Computed values

compound; space group; method; result; observed
FeAl2O4; Fd-3m; vdW-DF2; spin contribution to the Fe magnetic moment 3.19 μB; -
iron oxychloride (FeOCl); No. 59; PBE+U; spin contribution to the Fe magnetic moment 3.79 μB; -
orthorhombic LuFeO3; No. 62; DFT-PBE; spin contribution to the Fe magnetic moment 3.53 μB; LuFeO3 (P63cm): ordered moment = 2.84 μB (for Fe, 6 K, neutron diffraction)
spinel iron chromium sulfide; No. 227; MS2; "spin contribution to the Fe magnetic moment 3.18 μB; spin contribution to the Cr magnetic moment 2.61 μB"; ordered moment = 4.2 μB (for Fe, at 4.2 K, by neutron diffraction, on a powder), ordered moment = 2.64 μB (cubic spinel, for Cr, 4 K, neutron powder diffraction)
andradite (Ca3Fe2Si3O12); -; B3LYP; spin contribution to the Fe magnetic moment 4.05 μB; -
β-iron monoboride; -; PBE0; spin contribution to the Fe magnetic moment 2.99 μB; ordered moment = 1.1 μB (for Fe, 4 K, magnetisation)
lawrencite (ferrous chloride); No. 166; B3LYP; spin contribution to the Fe magnetic moment 3.58 μB; ordered moment = 4.4 μB (hexagonal, for Fe, neutron diffraction)
cementite (Fe3C); Pnma; HSE06+D3; spin contribution to the Fe magnetic moment 2.84 μB; -